Calculated properties

We ran HISS on CuGaW2O6 [R3] (+0.8% biaxial strain in the (0001) plane) and found that its computed band gap is 0.00 eV.
We ran r²SCAN+D4 on SrAg2O2 [I41/amd] (remark: without LO-TO splitting) and found that its highest zone-center phonon frequency is 543 cm⁻¹.
When sinoite (N$_2$OSi$_2$) (+3.38% [001]/[100] shear strain) is calculated with r²SCAN0, the computed smallest direct gap is 7.626 eV.
When CdHfN$_2$ [No. 166] (biaxially strained by +0.8% in the (0001) plane) is calculated with WC, the energy relative to the unstrained cell is 2.161 meV/atom and the mean in-plane stress, positive in tension is 3.414 GPa.
When CuNi$_3$ [No. 69] is calculated with GGA-PBEsol, the density of states within about 0.4 eV of the Fermi level is 1.324 states/eV per atom, the spin polarisation near the Fermi level is -50.43 %, the highest zone-centre vibration of the computed cell is 308.5 cm⁻¹ and the largest spin moment on one atom is 0.530 μB.
We ran SevenNet-0 (machine-learned potential) on Ca$_2$FInO$_3$ [No. 129] and found that its volume is 14.9 Å³ per atom.
When AlRh$_2$W [No. 139] is calculated with MACE-MPA-0 (machine-learned potential) (remark: without LO-TO splitting), the highest zone-center phonon frequency is 240 cm⁻¹.
We ran PET-OMat-S (machine-learned potential) on GeIrLaN [No. 129] and found that its volume is 17.8 Å³ per atom.
We ran evGW0@PBEsol on 3R-CuGaO$_2$ (biaxially strained by +1% in the (10$\bar{1}$0) plane) and found that its computed smallest direct gap is 3.404 eV. In the lab, unstrained CuGaO2 (Pna21) shows a band gap of 1.47 eV (powder, diffuse reflectance absorption edge).
When AsBiPSbTi$_4$ [No. 10] (biaxially strained by +1.5% in the (001) plane) is calculated with r2SCAN meta-GGA, the longest distance from P to its first shell of neighbours is 2.447 Å and the strain normal to the (001) plane is -1.386 %.
We ran r²SCAN+D3(BJ) on S$_3$Zr [No. 11] and found that its shortest distance from Zr to its first shell of neighbours is 2.605 Å and its longest distance from Zr to its first shell of neighbours is 2.721 Å.
When SnTe [No. 156] is calculated with LAK (remark: doubtful: it includes the strain energy of another functional's geometry), the formation energy is -0.14 eV per atom. Experimentally, SnTe (NaCl structure (B1), Fm-3m) has a formation enthalpy of -61.2 kJ/mol (298 K).
When MgPt6Cu [Fm-3m] is calculated with PET-OMAD-S (machine-learned potential), the lowest optical phonon at the zone centre (negative if imaginary) is 72.91 cm⁻¹.
When GeSi$_5$W$_3$ [No. 5] is calculated with GGA-PBEsol, the bulk modulus is 226 GPa.
When FePt [No. 51] is calculated with OFR2, the net magnetic moment is 0.00 μB per atom. Measurements on FePt (L1_0, P4/mmm) find a saturation moment per atom of 1.7 μB (approximate value, magnetometry).
When NaFeO6Br [P312] is calculated with TASK (remark: doubtful), the mean electron effective mass is 5.32 electron masses.